Simulation summary

Compound & Space group & System & Theory & Remark & Result & measured \\
\hline
BaHOBr & Pnma & - & N12 & - & theoretical widest gap near the Fermi level 4.364 eV; theoretical gap between filled and empty levels 4.364 eV & - \\
Co$_3$Si(1 0 0) surface & I4/mmm & 5.3 Å thick film & r2SCAN meta-GGA & doubtful & work function 4.46 eV & - \\
Ge$_3$Mg$_2$O$_8$ & P6$_3$mc & neutral magnesium vacancy defect (6-fold site), 26-atom supercell, referenced to the pure elements & SevenNet-0 (machine-learned potential) & - & defect formation energy 8.78 eV & - \\
C$_3$Nb$_2$Zr$_2$ & R3m & neutral carbon interstitial, periodic cell with 28 atoms & vdW-DF3-opt1 & - & density of states within about 0.4 eV of the Fermi level 0.402 states/eV per atom & - \\
ZrCu2Sn & P63/mmc & neutral Cu-on-Sn antisite, 32-atom cell, from the pure elements & SOGGA & doubtful: it includes the strain energy of another functional's geometry & defect formation energy 0.92 eV & - \\
O$_8$Sr$_3$V$_2$ & R-3m & iridium-for-strontium substitution (10-fold site), substituted fraction x = 1/6 & HSE06 hybrid DFT & doubtful: differences from other cells or methods may come from unequal k-meshes, smearings or other settings & largest spin moment on one atom 2.014 μB & - \\
Ag$_2$In$_9$Pb & P1 & intermediate pair configuration & HSE06 hybrid DFT & doubtful: it includes the strain energy of another functional's geometry & interaction energy of the pair (negative for attraction) -0.105 eV & - \\
CaMg$_2$S$_3$ & Immm & neutral magnesium vacancy defect, 30-atom supercell, referenced to the pure elements & PET-OMat-S (machine-learned potential) & - & defect formation energy 5.24 eV & - \\
Hg$_2$STe$_2$Zn & P3m1 & - & DFT (PBEsol) & - & elastic constant C44 13.89 GPa; Poisson's ratio (Hill average) 0.351; longitudinal speed of sound in a polycrystal 3.141 km/s; transverse speed of sound in a polycrystal 1.504 km/s; elastic Debye temperature 163.8 K & - \\
Cl$_2$F$_2$La$_2$Se & R-3m & - & DD-PBE0 & - & theoretical widest gap near the Fermi level 4.394 eV; theoretical gap between filled and empty levels 4.394 eV & - \\
MoTa$_2$W$_4$(0 1 0) surface & Cm & 6.7 Å thick film & EAM (force field) & - & surface energy 2.36 J/m² & - \\
Al$_3$Y$_4$Zn$_3$ & Amm2 & - & DFT (PBEsol) & - & density of states within about 0.4 eV of the Fermi level 0.720 states/eV per atom; energy of mixing from Y2Al3 and Y2Zn3 in the Cmcm structure -10.65 meV/atom & - \\
Au$_6$GeSr(11-20) surface & R-3m & 10.3 Å thick film & HISS & - & theoretical band gap 0.00 eV & - \\
alpha-Zn3P2 & P42/nmc & - & vdW-DF-cx & doubtful: it includes the strain energy of another functional's geometry & energy of formation -0.15 eV per atom & formation enthalpy -160 kJ/mol (298 K, thermochemical tables) \\
HfSeTe & C2/m & neutral Te vacancy, 36-atom cell & r2SCAN meta-GGA & - & density of states within about 0.4 eV of the Fermi level 0.317 states/eV per atom & - \\
AgPdZr$_4$(1 0 1) surface & P4/mmm & 12.6 Å thick film & DFT (PBEsol) & - & work function 3.41 eV & - \\
Ge$_7$Si$_2$Sn$_7$ & P3m1 & lead-for-germanium substitution (site 3 of 7), substituted fraction x = 1/21 & BLYP & - & substitution energy 0.41 eV & - \\
Ga$_4$GeSe$_2$Si & I-4 & - & DFT (PBEsol) & - & longitudinal speed of sound in a polycrystal 4.694 km/s; transverse speed of sound in a polycrystal 2.616 km/s; elastic Debye temperature 302.4 K & - \\
GePtSc(0 0 1) surface & Pnma & 14.8 Å thick film & DFT (PBEsol) & - & surface energy 1.86 J/m² & - \\
Sn$_3$Yb & - & (111) slab, ca. 11 Å thick, outermost tin exchanged for indium & DFT (PBEsol) & doubtful & density of states within about 0.2 eV of the Fermi level 0.591 states/eV per atom & - \\
CoFe$_3$Ni$_6$Pt$_4$ & Pm & - & r2SCAN meta-GGA & doubtful: it includes the strain energy of another functional's geometry & energy of formation -0.04 eV per atom & - \\
As$_2$BiCd$_2$Ge$_2$P & C2 & - & PET-OMat-S (machine-learned potential) & - & energy of formation 0.00 eV per atom & - \\
Al$_3$Cu$_4$Zn & Pmma & neutral zinc vacancy defect, 32-atom supercell, referenced to the pure elements & rMS-RPBEl & doubtful: it includes the strain energy of another functional's geometry & defect formation energy 0.89 eV & - \\
orthorhombic MgN$_2$Sn(1 0 0) surface & - & 5.9 Å thick film & r2SCAN meta-GGA & - & ionization potential 5.00 eV & - \\